DFT results

With r2SCAN, we obtain for Cs3Hg2PdF9 (P-3m1) a mean atomic volume of 18.4 Å3/atom.
Experimentally, CuInSe2 (I-42d) has a volume of 24.26 Å³/atom (diffraction). Calculations on CuInSe2 (I-42m) with r2SCAN+rVV10 yield a mean atomic volume of 25.6 Å3/atom.
Calculations on Y(OH)2F (P2_1/m) with r2SCAN yield a mean atomic volume of 9.6 Å3/atom.
Calculations on RbVS3 (Cmc2_1) with r2SCAN+rVV10 yield a mean atomic volume of 24.9 Å3/atom.
With r2SCAN+rVV10, we obtain for Hg3As2Br2 (P-1) a mean atomic volume of 27.4 Å3/atom.
Calculations on La2PdAs2 (P6_3/mmc) with r2SCAN+rVV10 yield a mean atomic volume of 25.1 Å3/atom.
Calculations on SrCd3Br8 (R-3m) with r2SCAN+rVV10 yield a mean atomic volume of 30.7 Å3/atom.
In experiments on CeHg (Pm-3m), the volume is 27.61 Å³/atom (diffraction). Calculations on CsCl-type CeHg with r2SCAN yield a mean atomic volume of 28.6 Å3/atom.
Calculations on MgIr2Ga3 (Cmmm) with r2SCAN yield a mean atomic volume of 17.8 Å3/atom.
Experimentally, C12H6O2Br4 (C2) has a volume of 13.63 Å³/atom (90 K, diffraction). Calculations on C12H6O2Br4 (C2) with r2SCAN+rVV10 yield a mean atomic volume of 13.4 Å3/atom.
Calculations on ScHfAl4 (F-43m) with r2SCAN yield a mean atomic volume of 17.5 Å3/atom.
With r2SCAN, we obtain for Sc4Ru2RhSn (R-3m) a mean atomic volume of 17.7 Å3/atom.
Calculations on EuRhGe3 (I4mm) with r2SCAN yield a mean atomic volume of 19.5 Å3/atom.
Calculations on Ag2Au (Immm) with r2SCAN yield a mean atomic volume of 17.4 Å3/atom.
With r2SCAN, we obtain for LaPt4In6 (I-42m) a mean atomic volume of 22.5 Å3/atom.
As measured, CaCe(CO3)2F (C2/c) has a volume of 12.14 Å³/atom (diffraction). Calculations on CaCe(CO3)2F (C2/c) with r2SCAN+U yield a mean atomic volume of 12.1 Å3/atom.
Calculations on Fe2Co4AlSi (R-3m) with r2SCAN yield a mean atomic volume of 11.1 Å3/atom.
With r2SCAN, we obtain for Cu3Mn3S8 (R-3m) a mean atomic volume of 16.9 Å3/atom.
Experiment gives Zr (P63/mmc) a volume of 23.28 Å³/atom (diffraction). With r2SCAN, we obtain for α-Zr (P6_3/mmc) a mean atomic volume of 23.5 Å3/atom.
Calculations on La2Mg4CuAg (Amm2) with r2SCAN yield a mean atomic volume of 24.4 Å3/atom.
With r2SCAN, we obtain for Ga4O3(BO3)2 (C2/m) a mean atomic volume of 11.8 Å3/atom.
With r2SCAN, we obtain for Hf4CAs2N (P-3m1) a mean atomic volume of 15.5 Å3/atom.
With r2SCAN, we obtain for Sc2Ag2C (R-3m) a mean atomic volume of 17.3 Å3/atom.
With r2SCAN, we obtain for Sr2Pd9Sn4 (P-3m1) a mean atomic volume of 20.4 Å3/atom.
Calculations on K3Na3MnBr8 (R-3m) with r2SCAN+U+rVV10 yield a mean atomic volume of 31.0 Å3/atom.
With r2SCAN, we obtain for MgGa6Al5 (C2/m) a mean atomic volume of 16.9 Å3/atom.
Calculations on La4Rh7Ga6 (Im-3m) with r2SCAN yield a mean atomic volume of 18.9 Å3/atom.
With r2SCAN+rVV10, we obtain for C8H14N4O (P-1) a mean atomic volume of 8.3 Å3/atom.
Calculations on CuMgCoF6 (C2/c) with r2SCAN+U yield a mean atomic volume of 11.1 Å3/atom.
With r2SCAN, we obtain for KLiPdF6 (P312) a mean atomic volume of 15.1 Å3/atom.
With r2SCAN+rVV10, we obtain for YMnInTe3 (Pnma) a mean atomic volume of 31.4 Å3/atom.
Calculations on FeHf(SO4)3 (Cc) with r2SCAN+U yield a mean atomic volume of 14.7 Å3/atom.